Calculated properties

When Pb4SSe3 [Pmm2] (started as Pmm2) is calculated with r2SCAN+rVV10 (remark: doubtful), the hole mass (harmonic mean over directions) is 0.134 m_e.

When SrLaCuO₄ [Cmmm, No. 65] is calculated with PBEsol, the energy relative to the I4mm order is -0.379 meV/atom.

When Na₂Pb₂Cl₃I₃ [P-4m2, No. 115] (external pressure of 1 GPa) is calculated with PBE, the lattice constant a is 5.675 Å, the lattice constant c is 12.56 Å, the density is 3.889 g/cm³, the mean distance to the nearest neighbour is 3.096 Å, the shortest distance from I to its first shell of neighbours is 3.051 Å and the longest distance from I to its first shell of neighbours is 4.013 Å.

We ran LDA on Ti₂Ni₂GeSi₃ [Pm, No. 6] (under biaxial strain of +3% in the (001) plane) and found that its computed band gap is 0.0 eV.

When In [R-3m, No. 166] is calculated with PBE+D3 (remark: doubtful), the density of states within about 0.4 eV of the Fermi level is 0.444 states/eV per atom.

We ran HSE06@PBE on LuBiAl2O6 [P4/mmm] and found that its computed band gap is 4.0 eV.

In experiments on KLaTiO4 (P4/nmm), the band gap is 4.09 eV (powder). We ran HSE06 on KLaTiO4 [P4/nmm] and found that its computed band gap is 4.1 eV.

We ran rVV10 on MoSnS₃Se [P3m1, No. 156] and found that its density is 4.928 g/cm³, its mean distance to the nearest neighbour is 2.552 Å, its lattice constant a is 3.562 Å, its lattice constant c is 11.95 Å and its mean distance from the Mo site to its 6 nearest neighbours is 2.554 Å.

We ran PBE on Cd₄Hg₂STe₅ [P3m1, No. 156] (uniaxial strain ∥ [0001]: -2%) and found that its lattice constant a is 4.645 Å, its lattice constant c is 22.14 Å, its density is 6.106 g/cm³, its mean distance to the nearest neighbour is 2.783 Å, its shortest distance from Cd to its first shell of neighbours is 2.552 Å and its longest distance from Cd to its first shell of neighbours is 2.847 Å.

We ran LDA on Pb₃S₂Se [C2/m, No. 12] (+1.5% shear deformation between [001] and [010]) and found that its computed band gap is 0.2 eV.

We ran r2SCAN on GdCo₂Ge₂ [I4/mmm, No. 139] and found that its magnetic moment is 1.5 μB/atom.

When CuAu-ordered InGaSb2 [P-4m2] (+2% biaxial strain in the (001) plane, other dimensions held) is calculated with PBEsol (remark: without LO-TO splitting), the highest zone-center phonon is 185 cm-1.

We ran EAM (force field) on L10 NiFe [P4/mmm] (at 6 GPa) and found that its lowest optical phonon at the zone centre (negative if imaginary) is 397.7 cm⁻¹.

We ran r2SCAN on HgGa₂As₂ [Cmmm, No. 65] and found that its volume is 21 Å³/atom.

We ran PET-MAD-S 1.6 (machine-learned potential) on Pb3HfZrTiO9 [P3m1] (-1% biaxial strain in the (0001) plane) and found that its volume is 14 Å³/atom.

We ran WC on Sr4As2O [I4/mmm] and found that its computed band gap is 1.1 eV.

We ran MACE-MPA-0+D3(BJ) (machine-learned potential) on CaZn₃O₄ [Pmm2, No. 25] and found that its transverse speed of sound in a polycrystal is 2.357 km/s and its elastic Debye temperature is 335.1 K.

When SnSi₂GeO₈ [P-1, No. 2] is calculated with mBJ, the electron effective mass is 0.37 m_e.

We ran PBEsol on Sr₂HfSnO₆ [P4/mcc, No. 124] and found that its density is 7.049 g/cm³, its mean distance to the nearest neighbour is 2.165 Å, its lattice constant a is 5.690 Å and its lattice constant c is 8.271 Å.

We ran PBEsol on Heusler TiAlRu2 [Fm-3m] (remark: without LO-TO splitting) and found that its highest zone-center phonon is 333 cm-1.

When natroxalate (NaCO₂) (uniaxial strain ∥ [010]: +0.5%) is calculated with WC, the energy relative to the unstrained cell is 0.075 meV/atom and the uniaxial stress, positive in tension is 0.404 GPa.

In the lab, unstrained AgTaO3 (R3c) shows a volume of 12.10 Å³/atom (diffraction). We ran revTPSS on AgTaO₃ [R-3c, No. 167] (uniaxial strain ∥ [0001]: -1.5%) and found that its volume is 12 Å³/atom.

When Ba2CuSe3 [P-6] is calculated with PBEsol, the volume is 38 Å³/atom.

We ran PBEsol on MoCo₂B₄ [Immm, No. 71] (under biaxial strain of +3% in the (010) plane) and found that its computed band gap is 0.0 eV.

When TaOTe [Cmmm, No. 65] is calculated with r2SCAN, the volume is 19 Å³/atom.

When BaMnS₃ [P6₃/mmc, No. 194] (ferromagnetically ordered) is calculated with HSE06, the largest spin moment on one atom is 3.397 μB.

When HfZr₂TiSi₄ [Pmm2, No. 25] (external pressure of 3 GPa) is calculated with SCAN, the density of states within about 0.2 eV of the Fermi level is 0.373 states/eV per atom.

When SnNbS₂Se₂ [P3m1, No. 156] (external pressure of 8 GPa) is calculated with PBE+D3(BJ), the density of states within about 0.2 eV of the Fermi level is 0.452 states/eV per atom.

We ran PBEsol on WSeTe [P63mc] (-0.75% biaxial strain in the (0001) plane) and found that its computed smallest direct gap is 1.395 eV.

When TiHf₃C₃N [R3m, No. 160] (under biaxial strain of -1% in the (0001) plane) is calculated with PBE, the volume is 12 Å³/atom.

When Ga₂SbB₃N₆ [P3m1, No. 156] is calculated with PET-MAD-S 1.6 (machine-learned potential), the formation energy is -0.2 eV/atom.

When 2H-WSe₂ (under biaxial strain of -3% in the (0001) plane) is calculated with PBE+D3(BJ), the energy relative to the unstrained cell is 28.13 meV/atom and the mean in-plane stress, positive in tension is -7.899 GPa.